Calculated properties

HSE06 gives A-type Pr2O3 (remark: 4f levels left out) a calculated Eg^dir of 5.55 eV and a calculated Eg^SOC of 5.18 eV. In experiments on it, the band gap is 3.9 eV (single crystal, optical absorption edge). HSEsol gives Hg4TeSeS2 (space group I-42m) a D_calc of 7.97 g/cc and a formation energy with respect to competing phases of 22 meV atom⁻¹. r2SCAN, Reuss's bound at 300 K predicts that α-MoGe2 has a BR (300 K, r2SCAN) of 165.5 GPa. the study of a defect (r2SCAN+rVV10, against HSE06's band edges) predicts that the Co interstitial in luzonite-type GaIn3As4 (space group P-43m) has an E_form (mid-gap Fermi level, growth conditions favoring the defect) of 1.60 eV and a midgap interstitial formation energy E_form relative to the elemental phase of 1.60 eV. r²SCAN predicts that the (21-31) surface of Ca2Al3Si (space group R-3m) has an E_surf of 0.97 J m-2. an optimally tuned hybrid (PBE-based) predicts that La5B4N9 (space group Pbcm) has a short-range HFX fraction αSR (tuned) of 16.1 % and a Wannier spread Ω of the orbital used for tuning of 2.37 Å². r²SCAN gives Ni2ScLaSi2 (space group P-3m1) a net magnetic moment μ of 0.00 Bohr magnetons per atom. r²SCAN predicts that RhSrGe3 (space group I4mm) has a formation energy per atom of -0.60 eV per atom.